First-principles data

compound & symmetry & theory & result & measured \\
\hline
LiClO4·3H2O & P63mc & r2SCAN+rVV10 & calculated direct band gap 6.38 eV & - \\
berlinite-type GaPO$_{4}$ & - & DFT-r2SCAN & elastic stiffness constant C$_{11}$ 66.4 GPa; elastic stiffness constant C$_{12}$ 22.1 GPa; elastic stiffness constant C$_{13}$ 25.4 GPa; elastic stiffness constant C$_{33}$ 105 GPa; elastic stiffness constant C$_{44}$ 37.3 GPa; elastic stiffness constant C$_{14}$ 3.9 GPa & C11 = 66.6 GPa (experiment quoted from Wallnöfer et al.), C12 = 21.04 GPa (single crystal, Brillouin scattering), C13 = 24.9 GPa (experiment quoted from Wallnöfer et al.), C33 = 102.1 GPa (experiment quoted from Wallnöfer et al.), C44 = 37.7 GPa (experiment quoted from Wallnöfer et al.) \\